Calculated properties

Compound & Symmetry & Case & Theory & Remark & Result & observed \\
\hline
tetragonal TaVS8 & P422, No. 89 & constrained to the TaNbS8 lattice & PBE & doubtful & density of states N(E) averaged over approximately EF ± 0.2 eV 0.327 states/eV per atom; max. atomic spin moment ms 0.254 Bohr magnetons & - \\
tetragonal Au2Cu2InSn & I4mm, No. 107 & under +2.25% shear between [110] and [001] & PBE+D3(BJ) & - & density of states N(E) averaged over approximately EF ± 0.2 eV 0.306 states/eV per atom & - \\
MnP-type palladium monosilicide & - & +4.5% biaxial strain parallel to (010) & WC & - & density of states N(E) averaged over approximately EF ± 0.2 eV 0.301 states/eV per atom & - \\
Li2Ga & P-62m & - & WC & doubtful & density of states N(E) averaged over approximately EF ± 0.2 eV 0.300 states/eV per atom & - \\
orthorhombic Mo2RhPt & Pmm2, No. 25 & +1.6% biaxial strain parallel to (100), zero out-of-plane strain & PBEsol & - & density of states N(E) averaged over approximately EF ± 0.2 eV 0.921 states/eV per atom; strain energy per atom 14.12 meV atom⁻¹; avg. in-plane stress (+ = tension) 9.585 GPa & - \\
cubic zirconium mononitride (ZrN) & Fm-3m, No. 225 & constrained to the TiN lattice & PBEsol & - & density of states N(E) averaged over approximately EF ± 0.2 eV 0.256 states/eV per atom; ⟨vF⟩ 12.28 10⁵ m/s; modulus of rigidity (Hill average) 268.1 GPa; Hill-averaged Young's modulus 710.2 GPa; elastic stiffness constant C11 1522 GPa; elastic stiffness constant C12 249.3 GPa & unstrained ZrN (cubic rocksalt, Fm-3m): shear modulus = 157 GPa; unstrained ZrN (cubic, Fm-3m): Young's modulus = 500 GPa \\
RuCoNi & Cm & -1.2% biaxial strain in the (100) plane & PBEsol & - & density of states N(E) averaged over approximately EF ± 0.2 eV 1.275 states/eV per atom; spin polarization near the Fermi level -13.46 %; max. atomic spin moment ms 1.366 Bohr magnetons; strain energy per atom 4.040 meV atom⁻¹; avg. in-plane stress (+ = tension) -4.699 GPa & - \\
trigonal TiMoSSe3 & P3m1, No. 156 & constrained to the WMoSSe3 lattice & LDA & - & density of states N(E) averaged over approximately EF ± 0.2 eV 0.280 states/eV per atom & - \\
rhombohedral NaTiNBr & R3m, No. 160 & -1.5% biaxial strain parallel to (0001) & PBEsol & - & density of states N(E) averaged over approximately EF ± 0.2 eV 0.416 states/eV per atom; ⟨vF⟩ 1.758 10⁵ m/s; spin polarization near the Fermi level 3.85 %; max. atomic spin moment ms 0.567 Bohr magnetons; strain energy per atom 5.131 meV atom⁻¹; avg. in-plane stress (+ = tension) -3.136 GPa & - \\
rhombohedral Si2HfMo2N5 & R3m, No. 160 & constrained to the Si2VMo2N5 lattice & PBEsol & - & density of states N(E) averaged over approximately EF ± 0.2 eV 0.306 states/eV per atom & - \\
tetragonal Mg2Ni & I4/mcm, No. 140 & - & vdW-DF-C09 & doubtful & density of states N(E) averaged over approximately EF ± 0.2 eV 0.336 states/eV per atom & - \\
CuInO2 & P4mm & - & PBE & - & density of states N(E) averaged over approximately EF ± 0.2 eV 0.380 states/eV per atom; ⟨vF⟩ 4.824 10⁵ m/s & - \\
trigonal MnNiAs2 & P-3m1, No. 164 & - & r2SCAN & not the ground state & density of states N(E) averaged over approximately EF ± 0.2 eV 0.541 states/eV per atom; ⟨vF⟩ 5.578 10⁵ m/s; spin polarization near the Fermi level -19.37 %; max. atomic spin moment ms 3.150 Bohr magnetons & - \\
monoclinic ZrPt2NiSi4 & Pm, No. 6 & -2.4% [001] uniaxial strain & PBEsol & - & density of states N(E) averaged over approximately EF ± 0.2 eV 0.530 states/eV per atom; strain energy per atom 2.490 meV atom⁻¹; tension-positive uniaxial stress -2.138 GPa & - \\
rhombohedral BiFeO3 & R3c & - & PBEsol & not the ground state & density of states N(E) averaged over approximately EF ± 0.2 eV 0.619 states/eV per atom; spin polarization near the Fermi level -64.74 %; max. atomic spin moment ms 2.794 Bohr magnetons & ordered moment = 3.9 μB (for Fe, give or take 0.2, including the spin that spreads onto neighbouring oxygen, at 5 K, by inelastic neutron scattering, on a single crystal) \\
rhombohedral CrFe3 & R-3m, No. 166 & - & PBE & not the ground state & density of states N(E) averaged over approximately EF ± 0.2 eV 1.396 states/eV per atom; ⟨vF⟩ 2.991 10⁵ m/s; spin polarization near the Fermi level 11.34 % & - \\
trigonal Fe2CoNi & P3m1, No. 156 & - & LAK & - & density of states N(E) averaged over approximately EF ± 0.2 eV 0.677 states/eV per atom; ⟨vF⟩ 3.335 10⁵ m/s; spin polarization near the Fermi level -66.91 %; max. atomic spin moment ms 2.884 Bohr magnetons & - \\
trigonal Au3In4Sn2 & P-3m1, No. 164 & +1.5% [0001] uniaxial strain & PBE & - & density of states N(E) averaged over approximately EF ± 0.2 eV 0.372 states/eV per atom & - \\
cubic WNi2Al & Fm-3m, No. 225 & - & PBE & - & density of states N(E) averaged over approximately EF ± 0.2 eV 0.676 states/eV per atom; ⟨vF⟩ 3.753 10⁵ m/s & - \\
C15 ZrZn2 & Fd-3m & -1% uniaxial strain along [001] & PBE & - & density of states N(E) averaged over approximately EF ± 0.2 eV 1.224 states/eV per atom & - \\
orthorhombic InB3N4 & Imm2, No. 44 & P = 3 GPa & r2SCAN & - & density of states N(E) averaged over approximately EF ± 0.2 eV 0.058 states/eV per atom & - \\
orthorhombic AgScOSe & Pmm2, No. 25 & constrained to the AgAlOSe lattice & PBE+D3(BJ) & doubtful & density of states N(E) averaged over approximately EF ± 0.2 eV 0.216 states/eV per atom & - \\
hexagonal Sn4AlInN2 & P-6m2, No. 187 & - & LDA & - & density of states N(E) averaged over approximately EF ± 0.2 eV 0.347 states/eV per atom & - \\
hcp Zn & P63/mmc & - & PBEsol & - & density of states N(E) averaged over approximately EF ± 0.2 eV 0.182 states/eV per atom; ⟨vF⟩ 14.44 10⁵ m/s & - \\